Calculated properties

Hf₂ZrTi₃N₆ [#12], uniaxial [100] strain of -0.8%
functional: HSE
V/N: 10.5 A^3/atom

Al₄PAs₂Sb [#121], uniaxial [100] strain of +1%
functional: HSE
V/N: 23.7 A^3/atom

MoPt2 [Immm]
functional: OFR2
V/N: 15.0 A^3/atom
experiment: volume = 14.77 Å³/atom (diffraction)

MoCu2 [I4/mmm]
functional: HSE
V/N: 13.0 A^3/atom

AlGaN₂ [#26]
functional: GGA-PBEsol
V/N: 10.9 A^3/atom

Co₆Zn₃Si₂Ge [#65], (001)-plane biaxial strain: +2%
functional: GGA-PBEsol
V/N: 11.0 A^3/atom

CaGaN [#131]
functional: r²SCAN+SOC
V/N: 16.8 A^3/atom
experiment: CaGaN (P4/nmm): volume = 16.05 Å³/atom (diffraction)

HgMg3S4 [R3m]
functional: r²SCAN
V/N: 23.5 A^3/atom

TiSnPtS₆ [#156]
functional: rVV10
V/N: 21.0 A^3/atom

V2AlC MAX phase [P63/mmc], -2% uniaxial strain along [11-20]
functional: HSE
V/N: 11.5 A^3/atom

RbKO [#216]
functional: SevenNet-0 (machine-learned potential)
V/N: 24.5 A^3/atom

magnesium germanium nitride (MgGeN₂) [#160], (10-10)-plane biaxial strain: +1%
functional: r²SCAN
V/N: 12.1 A^3/atom

K2NiF4-type dicalcium silicate, uniaxial [110] strain of +0.8%
functional: MACE-MPA-0+D3(BJ) (machine-learned potential)
V/N: 10.7 A^3/atom
experiment: unstrained Ca2SiO4 (P21/c): volume = 12.36 Å³/atom (diffraction)

TiSi₃O₈ [#10]
functional: r²SCAN
V/N: 8.4 A^3/atom

Rb2CdO2 [Ibam]
functional: SevenNet-0 (machine-learned potential)
V/N: 22.3 A^3/atom

RuPdSi₂ [#26]
functional: optB86b-vdW
V/N: 14.1 A^3/atom